Calculated properties

We ran PBEsol+D3(BJ) on monoclinic Te5Se (space group No. 5) (remark: doubtful: it relaxed to a cell whose proportions differ from the given one's by over 8%) and found that its volume is 29 Å³ per atom.
We ran MACE-MPA-0 (machine-learned potential) on Hf3AlN (space group Cmcm) and found that its volume is 17 Å³ per atom.
When tetragonal RbZrFeAs2 (space group No. 119) is calculated with MACE-MPA-0 (machine-learned potential) (remark: doubtful: it relaxed to a cell whose proportions differ from the given one's by over 8%), the volume is 26 Å³ per atom.
When monoclinic Tl3Al2GaSe5Te (space group No. 8) is calculated with r²SCAN+D4, the volume is 29 Å³ per atom.
We ran GGA-PBE on tetragonal CrAu4 (space group No. 87) and found that its volume is 17 Å³ per atom.
We ran SevenNet-0 (machine-learned potential) on hexagonal Ti3AgS3 (space group No. 194) and found that its volume is 19 Å³ per atom.
We ran MACE-MPA-0 (machine-learned potential) on PbGe (space group F-43m) and found that its volume is 32 Å³ per atom.
We ran SevenNet-l3i5 (machine-learned potential) on tetragonal germanium oxide (GeO2) (space group No. 96) and found that its volume is 16 Å³ per atom. In the lab, GeO2 (P42/mnm) shows a volume of 9.21 Å³/atom (diffraction).
We ran PET-OMat-S (machine-learned potential) on Cr3Te4 (space group C2/m) and found that its volume is 25 Å³ per atom.
We ran MACE-MPA-0 (machine-learned potential) on beta-silver(I) telluride (space group No. 14) and found that its volume is 24 Å³ per atom. When Ag2Te (P21/c) is measured, the volume is 22.58 Å³/atom (295 K, diffraction).
We ran GGA-PBEsol on hexagonal Ta2WN3 (space group No. 189) and found that its volume is 11 Å³ per atom.
We ran SevenNet-l3i5 (machine-learned potential) on RuNiSnSi (space group Pmn21) and found that its volume is 16 Å³ per atom.
When Hf2TaNbWC5 (space group Cm) is calculated with rev-vdW-DF2, the volume is 11 Å³ per atom.
We ran PBE+D3(BJ) on BiI3 (space group P-31m) and found that its volume is 42 Å³ per atom. Experimentally, BiI3 (R-3) has a volume of 42.23 Å³/atom (diffraction).
When CoCuSi2 (space group Pmn21) is calculated with GGA-PBEsol, the volume is 12 Å³ per atom.
We ran GGA-PBEsol on rhombohedral PbCdSeTe (space group No. 160) and found that its volume is 27 Å³ per atom.